Simulation summary

Q: What does HSEsol give for alpha-SnO (space group P4/nmm)?
A: The calculated band gap E<sub>g</sub> is 0.8 eV.
In experiments on SnO (P4/nmm), the band gap is 0.7 eV.

Q: What does AM05 give for LaNi<sub>2</sub>Ge<sub>2</sub> (space group I4/mmm)?
A: The calculated band gap E<sub>g</sub> is 0.0 eV.
Measurements on it find a band gap of 0 eV (a metal, no gap).

Task: estimate the DFT (PBE) result for TaWMo(010) surface (space group Cmmm) (13.5 Å film).
Answer: calculated band gap E<sub>g</sub> 0.0 eV

Task: estimate the DFT (r2SCAN) result for SnSeS(110) surface (space group Imma) (13.5 Å film).
Answer: calculated band gap E<sub>g</sub> 0.8 eV
Experiment gives SnSeS (alloy, P-3m1) a band gap of 1.59 eV (nanostructure, diffuse reflectance).